{"compound": "C23H11F5O2S2", "space_group": "P-1", "system": "at 2 GPa", "method": "PET-OMat-S+D3(BJ) (machine-learned potential)", "cell volume per atom [Å^3/atom]": 9.5, "measured": "C23H11F5O2S2 (P-1) at ambient pressure: volume 11.21 Å³/atom (293 K, diffraction)"}
{"compound": "PtAgNi2Al4", "space_group": "Amm2, no. 38", "method": "MACE-MPA-0 (machine-learned potential)", "cell volume per atom [Å^3/atom]": 13.8}
{"compound": "MgSc2HfN4", "space_group": "P2/m", "method": "PET-MAD-S 1.6 (machine-learned potential)", "cell volume per atom [Å^3/atom]": 11.2}
{"compound": "CaAu2Se4", "space_group": "I4_1/a, no. 88", "system": "1 GPa", "method": "MACE-MPA-0 (machine-learned potential)", "cell volume per atom [Å^3/atom]": 24.9}
{"compound": "InNi3Sn3", "space_group": "Cm, no. 8", "method": "PET-OMat-S (machine-learned potential)", "cell volume per atom [Å^3/atom]": 18.1}
{"compound": "silicon tetraiodide (SiI4)", "space_group": "I-42m, no. 121", "method": "r2SCAN+D3(BJ)", "cell volume per atom [Å^3/atom]": 43.5, "measured": "SiI4 (Pa-3): volume 42.98 Å³/atom (diffraction)"}
{"compound": "ReWCr10", "space_group": "P-1", "method": "HSE06", "cell volume per atom [Å^3/atom]": 11.9}
{"compound": "MgIn2", "space_group": "I4/mmm, no. 139", "system": "uniaxially strained by +4.5% along [110]", "method": "vdW-DF-cx", "cell volume per atom [Å^3/atom]": 24.3}
{"compound": "cubic perovskite cesium magnesium fluoride", "system": "initial symmetry P4/mbm", "method": "LDA", "cell volume per atom [Å^3/atom]": 13.8}
{"compound": "VFe6Ni7", "space_group": "P4/mmm", "method": "PET-OMat-S (machine-learned potential)", "cell volume per atom [Å^3/atom]": 11.3}
{"compound": "WHf4C5", "space_group": "R3m", "method": "PBEsol", "cell volume per atom [Å^3/atom]": 14.8}
{"compound": "CaPd2SiP", "space_group": "I4mm, no. 107", "system": "uniaxially strained by +1% along [100]", "method": "r²SCAN", "cell volume per atom [Å^3/atom]": 17.0}